Computed values

| crystal | space group | case | theory | result | observed |
|---|---|---|---|---|---|
| C₂GeSi₃ | No. 156 | - | PBEsol | length of lattice vector a 3.267 angstrom; c-axis lattice parameter 8.893 angstrom; crystallographic density Dx 3.655 g/cm^3; average nearest-neighbor distance 1.946 angstrom; minimum distance between any two atoms 1.582 angstrom | - |
| Al₂C₄Ta₃Zr₃ | No. 164 | N_C defect (site 2 of 2), doped with 8.33% nitrogen | r2SCAN | length of lattice vector a 3.207 angstrom; c-axis lattice parameter 19.40 angstrom; average of the 6 shortest interatomic distances from the doping site 2.258 angstrom; lattice volume change on a per-atom basis -0.467 % | - |
| AgP₂ | No. 14 | - | PBEsol | length of lattice vector a 6.141 angstrom; cell parameter along the b axis 5.019 angstrom; c-axis lattice parameter 7.759 angstrom; crystallographic density Dx 5.147 g/cm^3; average nearest-neighbor distance 2.282 angstrom; lattice angle β of the conventional cell 113.6 deg | a = 6.217, b = 5.059, c = 7.806 Å (on the paper's own axes), density 5.01 g/cm³ |
| Si₂Sr | No. 212 | Ga_Si defect, substituted fraction x = 1/16 | r2SCAN | length of lattice vector a 6.552 angstrom; average of the 3 shortest interatomic distances from the doping site 2.448 angstrom; lattice volume change on a per-atom basis 0.376 % | - |
| BaCuGaP2 | I-4m2 | Ge substituting for Ga, 1 in 5 | PBE | length of lattice vector a 3.998 angstrom; c-axis lattice parameter 13.19 angstrom; average of the 4 shortest interatomic distances from the doping site 2.472 angstrom; lattice volume change on a per-atom basis 0.801 % | - |
| Hf₃P₂S₃ | No. 189 | - | PBE | length of lattice vector a 7.113 angstrom; c-axis lattice parameter 3.566 angstrom; crystallographic density Dx 7.372 g/cm^3; average nearest-neighbor distance 2.569 angstrom; mean separation ⟨d⟩ between sulfur and its 3 closest neighbors 2.492 angstrom | - |
| GePt₂Si | - | slab cut parallel to the (100) plane, ≈7-Å-thick layer, indices in the ordered crystal's lattice basis | PBEsol | length of lattice vector a 5.708 angstrom; cell parameter along the b axis 5.983 angstrom; average nearest-neighbor distance 2.401 angstrom; geometric thickness (center to center of the outermost atoms) 5.833 angstrom | - |
| CsCl-type AlCo | - | - | PBEsol | length of lattice vector a 2.830 angstrom | a = 2.86 Å (CsCl type) |
| InBr | Cmcm | Cd substituting for In, 1 in 12 | PBEsol | length of lattice vector a 4.560 angstrom; cell parameter along the b axis 12.04 angstrom; c-axis lattice parameter 4.300 angstrom; average of the 9 shortest interatomic distances from the doping site 3.286 angstrom; lattice volume change on a per-atom basis -2.962 % | - |
| MoNbTe₄ | No. 187 | Fe_Mo defect, substituted fraction x = 1/4 | rVV10 | length of lattice vector a 3.684 angstrom; c-axis lattice parameter 13.84 angstrom; average of the 6 shortest interatomic distances from the doping site 2.690 angstrom; lattice volume change on a per-atom basis -0.618 % | - |
| SnSi5 | Imm2 | Al substituting for Si (next to 4 Si), 4% Al | r2SCAN | length of lattice vector a 3.967 angstrom; cell parameter along the b axis 11.95 angstrom; c-axis lattice parameter 5.666 angstrom; average of the 4 shortest interatomic distances from the doping site 2.440 angstrom; lattice volume change on a per-atom basis 0.868 % | - |
| CdSSe₄Zn₄ | No. 8 | - | PBEsol | length of lattice vector a 6.928 angstrom; cell parameter along the b axis 4.001 angstrom; c-axis lattice parameter 16.64 angstrom | - |
| N₂TiZr | No. 123 | - | PBE | length of lattice vector a 3.152 angstrom; c-axis lattice parameter 4.436 angstrom; crystallographic density Dx 6.294 g/cm^3; average nearest-neighbor distance 2.218 angstrom; minimum distance between any two atoms 2.218 angstrom | - |
| AlN₂Sc | No. 160 | C_N defect (next to 3 Al and 1 Sc), substituted fraction x = 1/14 | LDA | length of lattice vector a 3.249 angstrom; c-axis lattice parameter 15.96 angstrom; average of the 4 shortest interatomic distances from the doping site 2.067 angstrom; lattice volume change on a per-atom basis 0.986 % | - |
| Hg₄Se₃Te | No. 156 | In_Hg defect (site 1 of 4), substituted fraction x = 1/16 | r2SCAN | length of lattice vector a 4.468 angstrom; c-axis lattice parameter 14.48 angstrom; average of the 4 shortest interatomic distances from the doping site 2.760 angstrom; lattice volume change on a per-atom basis 0.810 % | - |
| CoSi2 | R-3m | Pd substituting for Co, under -1% of biaxial strain in the (111) plane, 1 in 8 | PBEsol | length of lattice vector a 3.719 angstrom; c-axis lattice parameter 9.454 angstrom; average of the 8 shortest interatomic distances from the doping site 2.427 angstrom; lattice volume change on a per-atom basis 1.888 % | - |
| MoSTe | No. 186 | - | PBE+D3(BJ) | length of lattice vector a 3.317 angstrom; c-axis lattice parameter 12.76 angstrom; crystallographic density Dx 6.980 g/cm^3; average nearest-neighbor distance 2.515 angstrom; average interlayer spacing 6.382 angstrom | - |
| cubic CdF₂ | - | - | r2SCAN | length of lattice vector a 5.388 angstrom; crystallographic density Dx 6.385 g/cm^3; average nearest-neighbor distance 2.333 angstrom; mean separation ⟨d⟩ between fluorine and its 4 closest neighbors 2.333 angstrom | a = 5.388 Å, density 6.382 g/cm³ (293 K) |
| BCoNi | No. 46 | - | PBEsol | length of lattice vector a 4.159 angstrom; cell parameter along the b axis 4.917 angstrom; c-axis lattice parameter 4.922 angstrom | - |
| NbSi2C3 | P3m1 | N substituting for C (next to 1 Nb and 3 Si), 1 in 12 | r2SCAN | length of lattice vector a 3.138 angstrom; c-axis lattice parameter 8.120 angstrom; average of the 4 shortest interatomic distances from the doping site 1.984 angstrom; lattice volume change on a per-atom basis -0.873 % | - |
| Ga₆NP₅ | No. 8 | Sn_Ga defect (site 2 of 4), substituted fraction x = 1/18 | PBEsol | length of lattice vector a 6.459 angstrom; cell parameter along the b axis 11.21 angstrom; c-axis lattice parameter 6.544 angstrom; ⟨dNN⟩ at the dopant site 2.258 angstrom; lattice volume change on a per-atom basis 1.479 % | - |
| wurtzite CdSe | - | - | PBE | length of lattice vector a 4.374 angstrom; c-axis lattice parameter 7.141 angstrom | a = 4.3, c = 7.02 Å (hexagonal, single crystal) |
| NbS₄Sn | No. 164 | Sb_S defect (next to 3 Nb), doped with 6.25% antimony | PBE+D3(BJ) | length of lattice vector a 3.515 angstrom; c-axis lattice parameter 11.54 angstrom; average of the 3 shortest interatomic distances from the doping site 2.854 angstrom; lattice volume change on a per-atom basis 1.239 % | - |
| Fe₂Ni | No. 164 | Co_Ni defect, substituted fraction x = 1/9 | PBEsol | length of lattice vector a 3.959 angstrom; c-axis lattice parameter 2.417 angstrom; average of the 8 shortest interatomic distances from the doping site 2.415 angstrom; lattice volume change on a per-atom basis 0.106 % | - |
| L11 PtCu | R-3m | - | PBE | length of lattice vector a 2.736 angstrom; c-axis lattice parameter 13.00 angstrom; crystallographic density Dx 15.29 g/cm^3; average nearest-neighbor distance 2.681 angstrom; minimum distance between any two atoms 2.681 angstrom | a = 2.7, c = 12.9 Å (L1_1 (rhombohedral, ordered)); PtCu (hongshiite, R-3m): density 15.63 g/cm³ |
| dhcp Al | - | - | PBE | length of lattice vector a 2.854 angstrom; c-axis lattice parameter 9.381 angstrom; crystallographic density Dx 2.709 g/cm^3; average nearest-neighbor distance 2.854 angstrom; minimum distance between any two atoms 2.854 angstrom | Al (cubic, Fm-3m): density 2.7 g/cm³ (293 K) |
| Al₂As₃Ga | - | slab cut parallel to the (100) plane, parent-cubic {110} orientation, with a thickness of about 10 Å | PBE | length of lattice vector a 5.740 angstrom; cell parameter along the b axis 12.19 angstrom; average nearest-neighbor distance 2.467 angstrom; geometric thickness (center to center of the outermost atoms) 8.587 angstrom | - |
| Cd₃Hg₃Se₂Te₄ | No. 156 | - | PBE | length of lattice vector a 4.609 angstrom; c-axis lattice parameter 22.53 angstrom | - |
| C₅Si₃Ti₂ | No. 8 | - | PBEsol | length of lattice vector a 10.45 angstrom; cell parameter along the b axis 3.147 angstrom; c-axis lattice parameter 7.853 angstrom | - |
| Co₂FePt | No. 47 | - | PBEsol | length of lattice vector a 2.617 angstrom; cell parameter along the b axis 3.511 angstrom; c-axis lattice parameter 5.202 angstrom | - |
| Al4Zr2C5 | R-3m | - | PBEsol | length of lattice vector a 3.331 angstrom; c-axis lattice parameter 40.83 angstrom; crystallographic density Dx 4.449 g/cm^3; average nearest-neighbor distance 2.086 angstrom; mean separation ⟨d⟩ between zirconium and its 6 closest neighbors 2.357 angstrom | - |
| Al₄AsP₃ | No. 38 | (001) biaxial strain, ε∥ = -1.2% | LDA | length of lattice vector a 3.838 angstrom; cell parameter along the b axis 7.675 angstrom; c-axis lattice parameter 11.12 angstrom | - |